First-principles data

- Sb2SeTe2 (No. 160): GW (G0W0 from PBEsol) calculated minimum direct band gap 0.210 eV [experiment: Sb2SeTe2 (alloy, R-3m): band gap = 0.42 eV (98 K, FTIR)]
- Mn2Co4HgGe (manganese cobalt mercury germanide) (No. 166): LDA net magnetic moment μ 1.04 Bohr magnetons per atom